Calculated properties

We ran MACE-MPA-0 (machine-learned potential) on chalcopyrite CdGeP2 (-3% biaxial strain in the (110) plane) and found that its cell volume per atom is 22.5 Å3/atom. As measured, unstrained CdGeP2 (I-42d) has a volume of 22.15 Å³/atom (diffraction). We ran r²SCAN on Zr3CoNi2Zn3 (P-62m, hexagonal) and found that its computed bandgap energy is 0.00 eV. When ordered AlP0.4As0.2Sb0.4 (R3m, rhombohedral) (-1% biaxial strain in the (0001) plane) is calculated with r²SCAN, the lattice strain perpendicular to the (0001) planes is 0.493 %. When InPO4 (I-4) is calculated with SevenNet-0+D3(BJ) (machine-learned potential), the modulus of rigidity (Hill average) is 9.60 GPa, the polycrystalline Young's modulus (Hill) is 24.37 GPa, the ΔE (vs. I41/amd phase) is 105.1 meV per atom, the Poisson's ratio (Voigt–Reuss–Hill average) is 0.270, the longitudinal sound velocity vl (polycrystalline) is 3.007 km/s and the polycrystalline shear wave velocity is 1.689 km/s.